| Formula | Space group | Case | expt. | Functional | Remark | Result |
|---|---|---|---|---|---|---|
| InBP2 | #156 | - | - | r2SCAN | - | lattice constant a 3.645 Å; lattice constant c 6.316 Å; density 4.285 g/cm³; mean distance to the nearest neighbour 2.135 Å; shortest distance from B to its first shell of neighbours 1.955 Å; longest distance from B to its first shell of neighbours 2.192 Å |
| Li2MnF5 | #15 | +1% strain applied along the [010] axis | Li2MnF5 (C2/c): a = 10.016, b = 4.948, c = 7.408 Å (on the paper's own axes) | PBEsol | not the ground state | lattice constant a 9.951 Å; lattice constant b 5.008 Å; lattice constant c 7.372 Å; density 3.210 g/cm³; mean distance to the nearest neighbour 1.877 Å; shortest distance from F to its first shell of neighbours 1.845 Å |